{"formula": "hexagonal InS", "sg": "P63/mmc, hexagonal", "case": "2D sheet, 3 layers", "xc": "r2SCAN+D4", "calculated energy band gap [eV]": 1.6, "measured": "bulk InS (β, orthorhombic, Pnnm): band gap = 2.07 eV (indirect)"}
{"formula": "rock-salt SnSe", "sg": "Fm-3m", "case": "(001) surface, 9.1 Å film", "xc": "HSE", "calculated energy band gap [eV]": 0.7, "measured": "bulk SnSe (orthorhombic GeSe-type, Pnma): band gap = 0.92 eV"}
{"formula": "Cd2ZnS2Se", "sg": "I-4m2", "case": "(100) surface, 4.1 Å film", "xc": "PBE0@PBE", "calculated energy band gap [eV]": 3.6}
{"formula": "orthorhombic TiGe2(010) surface", "sg": "Immm, orthorhombic", "case": "5.3 Å film", "xc": "GGA-PBEsol", "calculated energy band gap [eV]": 0.0, "measured": "bulk TiGe2 (Fddd): band gap = 0 eV (metallic, no gap)"}
{"formula": "W2MoS6", "sg": "Cm", "xc": "PBE+D3(BJ)", "calculated energy band gap [eV]": 0.9}
{"formula": "Y3InGa2N6", "sg": "Cm", "xc": "HSE", "calculated energy band gap [eV]": 2.3}
{"formula": "Sn3GeSe8", "sg": "P2/m", "case": "sheet, 2 layers", "xc": "HSE06@PBE", "calculated energy band gap [eV]": 1.0}
{"formula": "zinc-blende GaP", "sg": "F-43m, cubic", "xc": "HSE06@PBE", "calculated energy band gap [eV]": 2.3, "measured": "band gap = 2.27 eV (zincblende, 300 K, indirect)"}
{"formula": "Al6Te3SeS2", "case": "2D sheet", "xc": "HSEsol", "calculated energy band gap [eV]": 2.0}
{"formula": "NaNO2", "sg": "Imm2", "case": "(010) surface, 8.1 Å film", "xc": "HSE06@PBE", "calculated energy band gap [eV]": 3.7, "measured": "bulk NaNO2 (Imm2): optical gap = 3.14 eV (single crystal, 298 K, approximate, optical absorption edge)"}
{"formula": "orthorhombic Na2MgCl4", "sg": "Pbam, orthorhombic", "xc": "HSE06@PBE", "calculated energy band gap [eV]": 6.4}
{"formula": "rutile GeO2", "sg": "P42/mnm", "case": "(100) surface, 6.7 Å film", "xc": "HSE", "calculated energy band gap [eV]": 3.7, "measured": "bulk GeO2 (rutile, P42/mnm): band gap = 4.68 eV"}
{"formula": "monoclinic Mg5CdO6", "sg": "C2/m, monoclinic", "xc": "GGA-PBE", "calculated energy band gap [eV]": 2.8}
{"formula": "2H delafossite AgCoO2(11-20) surface", "case": "5.8 Å film", "xc": "HSEsol", "remark": "doubtful: the step to a band edge, which was taken from another method's bands, may not hold here", "calculated energy band gap [eV]": 2.1}
{"formula": "orthorhombic ordered Sn0.5Ge0.5O2", "sg": "Cmmm, orthorhombic", "xc": "GGA-PBE", "calculated energy band gap [eV]": 0.6}
{"formula": "orthorhombic ordered Ga0.2Al0.8As(100) surface", "sg": "Imm2, orthorhombic", "case": "8.1 Å film", "xc": "HSE06@PBE", "calculated energy band gap [eV]": 1.8}
{"formula": "rhombohedral FeCo6", "sg": "R-3m, rhombohedral", "xc": "GGA-PBEsol", "calculated energy band gap [eV]": 0.0}
{"formula": "monoclinic MgH4ZnO4", "sg": "P2/m, monoclinic", "xc": "HSE06@PBE", "calculated energy band gap [eV]": 5.1}
{"formula": "orthorhombic Hf3SnSi2Ge2O16", "sg": "Pmm2, orthorhombic", "xc": "GGA-PBE", "calculated energy band gap [eV]": 1.6}
{"formula": "trigonal SnSSe", "sg": "P3m1, trigonal", "case": "2D sheet, 1 layer", "xc": "HSE06@PBE", "calculated energy band gap [eV]": 1.6, "measured": "SnSSe (alloy, P-3m1): band gap = 1.59 eV (nanostructure, diffuse reflectance)"}
{"formula": "cubic LiBeIrCu", "sg": "F-43m, cubic", "xc": "GGA-PBEsol", "calculated energy band gap [eV]": 0.0}
{"formula": "cubic Sn3PbSe4", "sg": "Pm-3m, cubic", "xc": "SCAN", "calculated energy band gap [eV]": 0.0}
{"formula": "In2Si2O7", "sg": "C2/m", "case": "(110) surface, 15.6 Å film", "xc": "GGA-PBEsol", "calculated energy band gap [eV]": 2.3}
{"formula": "wurtzite Si0.5Ge0.5(10-10) surface", "sg": "P63mc, hexagonal", "case": "13.5 Å film, hydrogen-capped", "xc": "HSE06@PBE", "remark": "doubtful: differences from other cells or methods may come from unequal k-meshes, smearings or other settings", "calculated energy band gap [eV]": 1.3, "measured": "Si0.5Ge0.5 (alloy, amorphous): optical gap = 1.43 eV (film, hydrogenated a-Si,Ge:H, about 50 at.% Ge, magnetron sputtered, Tauc plot)"}
{"formula": "zinc-blende GaN", "sg": "F-43m", "case": "(110) surface, 8.0 Å film", "xc": "HSE06@PBE", "calculated energy band gap [eV]": 2.6, "measured": "bulk GaN (sphalerite, F-43m): band gap = 3.27 eV"}
{"formula": "InAlAsSb", "sg": "R3m", "case": "(11-20) surface, 6.6 Å film", "xc": "SCAN", "calculated energy band gap [eV]": 0.5}
{"formula": "gamma-MoC", "sg": "P-6m2, hexagonal", "xc": "rSCAN", "calculated energy band gap [eV]": 0.0, "measured": "MoC (phase not stated): band gap = 0 eV (a metal, no gap)"}
{"formula": "In5GaTeSe5", "case": "sheet", "xc": "PBE0@PBE", "calculated energy band gap [eV]": 2.8}
{"formula": "α-NaFeO2-type KBiS2(11-20) surface", "case": "10.2 Å film", "xc": "LAK", "calculated energy band gap [eV]": 1.6, "measured": "bulk KBiS2 (R-3m): band gap = 1.55 eV (powder, diffuse reflectance)"}
{"formula": "3C-SiC", "sg": "F-43m", "xc": "HSE03", "calculated energy band gap [eV]": 2.0, "measured": "band gap = 2.2 eV (3C, 298 K)"}
{"formula": "orthorhombic Zr2TiSnN4Cl4", "sg": "Fmm2, orthorhombic", "xc": "HSE", "calculated energy band gap [eV]": 2.4}
{"formula": "monoclinic ordered Hf0.75Ti0.25S2", "sg": "P2/m, monoclinic", "case": "2D sheet, 2 layers", "xc": "LDA", "calculated energy band gap [eV]": 0.5}